Simulation summary

AlIn3P4 [P-4m2] | GGA-PBEsol | calculated smallest direct gap: 1.069 eV [observed: AlIn3P4 (alloy, P63mc): band gap = 2.05 eV (nanostructure, 300 K, cathodoluminescence)]